Calculated properties

Pt [Fm-3m]; EAM (force field); polycrystalline shear modulus in the Voigt-Reuss-Hill approximation: 62.13 GPa; Young's modulus E in the Hill approximation: 173.6 GPa; elastic stiffness constant C$_{11}$: 341.8 GPa; elastic stiffness constant C$_{12}$: 250.0 GPa; elastic stiffness constant C$_{44}$: 76.08 GPa; Voigt-Reuss-Hill Poisson ratio ν$_{VRH}$: 0.397; vs measured: shear modulus 61 GPa (fcc), Young's modulus 170 GPa (fcc), C11 348.7 GPa (single crystal, 300 K, inelastic X-ray scattering), C12 251 GPa (cubic, single crystal, 298 K), C44 73.4 GPa (single crystal, 300 K, inelastic X-ray scattering), Poisson's ratio 0.38 (fcc, commercial purity)
monoclinic CaMgH$_{4}$ [P2$_{1}$/m, No. 11], -1.5% biaxial strain in the (010) plane; DFT (PBE); calculated direct band gap: 3.079 eV
tetragonal HfSiO$_{4}$ (hafnium orthosilicate) [I-4m2, No. 119]; r2SCAN meta-GGA (remark: doubtful); reciprocal of the direction-averaged inverse hole effective mass: 5.545 m_0
TiMoRe2 [Fm-3m], -3% biaxial strain in the (110) plane, other dimensions held; PET-OMat-S (machine-learned potential) (remark: without LO-TO splitting); highest Γ-point phonon frequency: 314 cm⁻¹
monoclinic Ta$_{3}$W$_{4}$Ag [Pm, No. 6], +0.5% uniaxial strain along [010]; r2SCAN meta-GGA; density of states within about 0.2 eV of the Fermi energy: 0.676 states/eV per atom
tetragonal ordered Sn$_{0.25}$Si$_{0.25}$Ge$_{0.5}$ [I-42d, No. 122]; GFN1-xTB (tight binding); volume per atom: 25 Å^3/atom
monoclinic Zr$_{5}$CN$_{4}$ [C2/m, No. 12], +3% biaxial strain in the (100) plane; DFT (PBEsol); calculated energy band gap: 0.0 eV
tausonite (STO), +2% biaxial strain in the (001) plane; r2SCAN meta-GGA; calculated direct band gap: 2.497 eV; vs measured: unstrained SrTiO3 (Pm-3m): smallest direct gap 3.74 eV (photoelectrolysis quantum efficiency)